DFT results

formula & space group & system & measured & theory & result \\
\hline
CrN & No. 139 & - & - & PBEsol & lattice parameter a 2.892 Å; c lattice constant 4.045 Å \\
TiPt₂CuAl₂ & No. 10 & - & - & r2SCAN & lattice parameter a 4.662 Å; b-axis lattice constant 7.947 Å; c lattice constant 5.287 Å; mass per unit volume 10.24 g cm⁻³; avg. NN distance r_NN 2.486 Å; conventional-cell β 113.1 ° \\
Mg4YAu5 & P4/mmm & Al substituting for Mg (next to 8 Au and 6 Mg), 1 in 16 & - & r2SCAN & lattice parameter a 3.342 Å; c lattice constant 16.57 Å; average nearest-neighbor distance at the 14-coordinate dopant site 2.988 Å; volume change per atom -0.401 % \\
V₂Nb₃Ta₂C₇ & No. 160 & C-site N (site 5 of 7), 14.3% N & - & r2SCAN & lattice parameter a 3.104 Å; c lattice constant 53.01 Å; average nearest-neighbor distance at the 6-coordinate dopant site 2.204 Å; volume change per atom -0.400 % \\
TiNbW₂N₄ & No. 38 & N-site O (next to 2 Nb, 1 Ti and 3 W), 1 in 12 & - & r2SCAN & lattice parameter a 2.879 Å; b-axis lattice constant 5.675 Å; c lattice constant 9.984 Å; average nearest-neighbor distance at the 6-coordinate dopant site 2.217 Å; volume change per atom 0.395 % \\
MoSSe & No. 51 & - & - & r²SCAN+D3(BJ) & lattice parameter a 12.71 Å; b-axis lattice constant 3.235 Å; c lattice constant 5.597 Å \\
MgRu₂Ge₂ & No. 127 & - & - & r2SCAN & lattice parameter a 7.126 Å; c lattice constant 2.925 Å \\
Au₂PdSn & No. 119 & Pd-site Ag, 1 in 8 & - & r2SCAN & lattice parameter a 4.139 Å; c lattice constant 8.402 Å; average nearest-neighbor distance at the 12-coordinate dopant site 2.965 Å; volume change per atom 0.749 % \\
ordered Cd₀.₇₅Hg₀.₂₅Te & No. 38 & Te-site S (next to 4 Cd), 1 in 16 & - & r2SCAN & lattice parameter a 4.629 Å; b-axis lattice constant 9.224 Å; c lattice constant 12.97 Å; average nearest-neighbor distance at the 4-coordinate dopant site 2.595 Å; volume change per atom -2.013 % \\
Ba₂ThS₆ & No. 137 & - & a = 5.481, c = 15.986 Å (100 K, diffraction) & HSE06 & lattice parameter a 5.508 Å; c lattice constant 16.14 Å; mass per unit volume 4.742 g cm⁻³; avg. NN distance r_NN 2.582 Å; separation of the closest pair of atoms 2.080 Å \\
Mg2LaPd2 & I4/mmm & - & - & PBEsol & lattice parameter a 4.115 Å; c lattice constant 12.37 Å \\
FeSi2 & P4/mmm & - & a = 2.68, c = 5.18 Å (tetragonal) & PBEsol & lattice parameter a 2.677 Å; c lattice constant 5.106 Å \\
ordered WSe₀.₅Te₁.₅ & No. 6 & - & - & r²SCAN+D3(BJ) & lattice parameter a 6.254 Å; b-axis lattice constant 3.430 Å; c lattice constant 7.070 Å; mass per unit volume 9.083 g cm⁻³; avg. NN distance r_NN 2.650 Å; conventional-cell β 90.92 ° \\
Zr₄ZnIn & No. 12 & - & - & r2SCAN & lattice parameter a 10.67 Å; b-axis lattice constant 3.818 Å; c lattice constant 6.637 Å; mass per unit volume 7.041 g cm⁻³; avg. NN distance r_NN 2.973 Å; conventional-cell β 108.0 ° \\
Y₆AsSe₅ & No. 12 & - & - & r2SCAN & lattice parameter a 7.066 Å; b-axis lattice constant 12.26 Å; c lattice constant 7.087 Å \\
NiAl3 & Pnma & Sn substituting for Ni, 1 in 8 & - & r2SCAN & lattice parameter a 6.553 Å; b-axis lattice constant 7.510 Å; c lattice constant 4.901 Å; average nearest-neighbor distance at the 9-coordinate dopant site 2.765 Å; volume change per atom 5.297 % \\